Task: estimate the DFT (PBEsol) result for L12 Ag3Au.
Answer: density of states within about 0.2 eV of the Fermi level 0.261 states/eV per atom, mean Fermi velocity 10.78 10⁵ m/s, shear modulus (Hill average) 35.68 GPa, Young's modulus (Hill average) 98.23 GPa, elastic constant C11 158.9 GPa and elastic constant C12 119.5 GPa

Task: estimate the DFT (PBEsol) result for CoB (space group Pm-3m).
Answer: density of states within about 0.2 eV of the Fermi level 0.416 states/eV per atom, mean Fermi velocity 2.907 10⁵ m/s, Drude plasma energy (mean over directions) 5.089 eV and resistivity times mean free path, ρλ (mean over directions) 11.27 10⁻¹⁶ Ω m²

Task: estimate the r2SCAN meta-GGA result for cubic zirconium(III) nitride.
Answer: density of states within about 0.2 eV of the Fermi level 0.324 states/eV per atom, mean Fermi velocity 10.46 10⁵ m/s, Drude plasma energy (mean over directions) 8.925 eV and resistivity times mean free path, ρλ (mean over directions) 6.648 10⁻¹⁶ Ω m²
In experiments on ZrN (Fm-3m), the plasma energy is 8.08 eV (film, Drude-Lorentz fit to a published dielectric function).

Task: estimate the DFT (PBEsol) result for beta-cobalt monoaluminide (P = 10 GPa).
Answer: density of states within about 0.2 eV of the Fermi level 0.378 states/eV per atom, mean Fermi velocity 3.419 10⁵ m/s, Drude plasma energy (mean over directions) 4.147 eV and resistivity times mean free path, ρλ (mean over directions) 16.69 10⁻¹⁶ Ω m²

Q: What does DFT (PBEsol) give for Zr2CN (space group P-6m2)?
A: The density of states within about 0.2 eV of the Fermi level is 0.228 states/eV per atom.

Q: What does PW91 give for MgRu2 (space group Fd-3m, no. 227) (lattice fixed to that of MgCu2)?
A: The density of states within about 0.2 eV of the Fermi level is 1.531 states/eV per atom.

Task: estimate the DFT-LDA result for B2 LaCd (P = 2 GPa).
Answer: density of states within about 0.2 eV of the Fermi level 1.208 states/eV per atom, mean Fermi velocity 3.692 10⁵ m/s, shear modulus (Hill average) 17.89 GPa, Young's modulus (Hill average) 49.09 GPa, elastic constant C11 69.69 GPa and elastic constant C12 60.88 GPa

Task: estimate the AM05 result for sodium titanium disulfide (space group R-3m, no. 166).
Answer: density of states within about 0.2 eV of the Fermi level 0.596 states/eV per atom and mean Fermi velocity 3.219 10⁵ m/s

Q: What does revPBE give for L11 PtAg (space group R-3m)?
A: The density of states within about 0.2 eV of the Fermi level is 0.436 states/eV per atom and the mean Fermi velocity is 8.027 10⁵ m/s.

Q: What does r2SCAN meta-GGA give for AuIn2 (space group Fm-3m) (+2% uniaxial strain along [110])?
A: The density of states within about 0.2 eV of the Fermi level is 0.337 states/eV per atom, the mean Fermi velocity is 11.88 10⁵ m/s, the Drude plasma energy (mean over directions) is 7.503 eV, the resistivity times mean free path, ρλ (mean over directions) is 11.24 10⁻¹⁶ Ω m², the energy relative to the unstrained cell is 2.134 meV/atom and the uniaxial stress, positive in tension is 1.465 GPa.

Q: What does PBE+SOC give for Zr3Al (space group Pm-3m, no. 221)?
A: The density of states within about 0.2 eV of the Fermi level is 0.721 states/eV per atom and the mean Fermi velocity is 3.390 10⁵ m/s.

Q: What does DFT (PBE) give for LuAuGe (space group P6_3mc, no. 186) (biaxially strained by +1.5% in the (0001) plane) (remark: doubtful)?
A: The density of states within about 0.2 eV of the Fermi level is 0.144 states/eV per atom.

Q: What does DFT (PBEsol) give for Nb2RuC (space group P6_3/mmc, no. 194)?
A: The density of states within about 0.2 eV of the Fermi level is 0.620 states/eV per atom, the shear modulus (Hill average) is 86.15 GPa, the Young's modulus (Hill average) is 232.5 GPa, the elastic constant C11 is 390.6 GPa, the elastic constant C12 is 202.3 GPa and the elastic constant C13 is 166.3 GPa.

Task: estimate the r2SCAN meta-GGA result for AgTi (space group I4_1/amd, no. 141).
Answer: density of states within about 0.2 eV of the Fermi level 0.588 states/eV per atom, mean Fermi velocity 4.132 10⁵ m/s, spin polarisation near the Fermi level -0.16 % and largest spin moment on one atom 1.277 μB

Q: What does DFT (PBEsol) give for NiAs-type ScTe (space group P63/mmc) (+1.2% uniaxial strain along [0001])?
A: The density of states within about 0.2 eV of the Fermi level is 0.796 states/eV per atom, the mean Fermi velocity is 3.389 10⁵ m/s, the Drude plasma energy (mean over directions) is 3.258 eV, the Drude plasma energy (in the basal plane) is 2.999 eV, the Drude plasma energy (along c) is 3.723 eV and the resistivity times mean free path, ρλ (mean over directions) is 16.88 10⁻¹⁶ Ω m².

Q: What does DFT (PBEsol) give for Ta3Al5 (space group P4/mmm, no. 123)?
A: The density of states within about 0.2 eV of the Fermi level is 0.438 states/eV per atom, the shear modulus (Hill average) is 69.19 GPa, the Young's modulus (Hill average) is 179.7 GPa, the elastic constant C11 is 200.6 GPa, the elastic constant C12 is 163.3 GPa and the elastic constant C13 is 99.66 GPa.

Q: What does DFT (PBE) give for alpha-elemental thallium (P = 2 GPa)?
A: The density of states within about 0.2 eV of the Fermi level is 0.422 states/eV per atom and the mean Fermi velocity is 11.27 10⁵ m/s.

Q: What does WC give for antifluorite dimagnesium plumbide?
A: The density of states within about 0.2 eV of the Fermi level is 0.092 states/eV per atom.

Task: estimate the DFT (PBEsol) result for NbSiC2 (space group P-4m2, no. 115).
Answer: density of states within about 0.2 eV of the Fermi level 0.631 states/eV per atom, mean Fermi velocity 3.516 10⁵ m/s, shear modulus (Hill average) 45.65 GPa, Young's modulus (Hill average) 127.2 GPa, elastic constant C11 344.5 GPa and elastic constant C12 88.33 GPa

Q: What does DFT (PBE) give for WHfN2 (space group P-6m2, no. 187) (lattice fixed to that of WMoN2)?
A: The density of states within about 0.2 eV of the Fermi level is 0.178 states/eV per atom and the mean Fermi velocity is 2.903 10⁵ m/s.

Task: estimate the TPSS result for L12 zirconium trialuminide.
Answer: density of states within about 0.2 eV of the Fermi level 0.444 states/eV per atom and mean Fermi velocity 7.505 10⁵ m/s

Q: What does DFT (PBE) give for CaZn5 (space group P6/mmm, no. 191) (lattice fixed to that of CaCu5)?
A: The density of states within about 0.2 eV of the Fermi level is 0.294 states/eV per atom.

Task: estimate the DFT (PBEsol) result for magnesium germanium diphosphide (space group R-3m, no. 166).
Answer: density of states within about 0.2 eV of the Fermi level 0.479 states/eV per atom and mean Fermi velocity 5.822 10⁵ m/s

Q: What does DFT (PBE) give for CaPb3 (space group Pm-3m, no. 221) (remark: doubtful)?
A: The density of states within about 0.2 eV of the Fermi level is 0.383 states/eV per atom and the mean Fermi velocity is 4.858 10⁵ m/s.

Q: What does DFT (PBEsol) give for gamma-titanium monoaluminide (uniaxial ε_[110] = +2%, ε⊥ = 0)?
A: The density of states within about 0.2 eV of the Fermi level is 0.911 states/eV per atom, the mean Fermi velocity is 3.693 10⁵ m/s, the Drude plasma energy (mean over directions) is 4.840 eV, the resistivity times mean free path, ρλ (mean over directions) is 8.795 10⁻¹⁶ Ω m², the energy relative to the unstrained cell is 3.686 meV/atom and the uniaxial stress, positive in tension is 3.554 GPa.

Task: estimate the revPBE result for SnGe (space group F-43m).
Answer: density of states within about 0.2 eV of the Fermi level 0.027 states/eV per atom

Task: estimate the r2SCAN meta-GGA result for Li (space group Im-3m) (-1.5% biaxial strain in the (111) plane).
Answer: density of states within about 0.2 eV of the Fermi level 0.437 states/eV per atom, mean Fermi velocity 9.265 10⁵ m/s, Drude plasma energy (mean over directions) 7.009 eV, Drude plasma energy (in the basal plane) 7.040 eV, Drude plasma energy (along c) 6.946 eV and resistivity times mean free path, ρλ (mean over directions) 9.525 10⁻¹⁶ Ω m²
Experiment gives unstrained Li (Im-3m) a plasma energy of 6.4 eV (by fitting optical data) and a plasma energy of 6.4 eV (Drude fit to optical data).

Q: What does optB88-vdW give for beryllium (space group P6_3/mmc, no. 194) ([0001] axis strained uniaxially by -1.2%)?
A: The density of states within about 0.2 eV of the Fermi level is 0.062 states/eV per atom, the Drude plasma energy (mean over directions) is 5.813 eV, the Drude plasma energy (in the basal plane) is 6.205 eV, the Drude plasma energy (along c) is 4.935 eV, the resistivity times mean free path, ρλ (mean over directions) is 18.38 10⁻¹⁶ Ω m² and the resistivity times mean free path, ρλ (in the basal plane) is 16.61 10⁻¹⁶ Ω m².

Task: estimate the DFT-LDA result for fcc Ir (space group Fm-3m).
Answer: density of states within about 0.2 eV of the Fermi level 0.881 states/eV per atom, mean Fermi velocity 8.148 10⁵ m/s, shear modulus (Hill average) 253.7 GPa, Young's modulus (Hill average) 629.4 GPa, elastic constant C11 674.2 GPa and elastic constant C12 268.8 GPa
In the lab, Ir (Fm-3m) shows a shear modulus of 210 GPa (fcc), a Young's modulus of 517 GPa (polycrystal, annealed), a C11 of 590 GPa (fcc) and a C12 of 249 GPa (fcc).

Q: What does DFT (PBEsol) give for delta-Al3Ni2 (space group P-3m1)?
A: The density of states within about 0.2 eV of the Fermi level is 0.259 states/eV per atom, the Drude plasma energy (mean over directions) is 5.376 eV, the Drude plasma energy (in the basal plane) is 5.759 eV, the Drude plasma energy (along c) is 4.513 eV, the resistivity times mean free path, ρλ (mean over directions) is 13.42 10⁻¹⁶ Ω m² and the resistivity times mean free path, ρλ (in the basal plane) is 11.74 10⁻¹⁶ Ω m².

Q: What does AM05 give for HfCu2In (space group Fm-3m, no. 225)?
A: The density of states within about 0.2 eV of the Fermi level is 0.317 states/eV per atom and the mean Fermi velocity is 7.397 10⁵ m/s.

Task: estimate the DFT-LDA result for MoVC (space group P3m1) (on the lattice of TaVC).
Answer: density of states within about 0.2 eV of the Fermi level 0.521 states/eV per atom and mean Fermi velocity 4.331 10⁵ m/s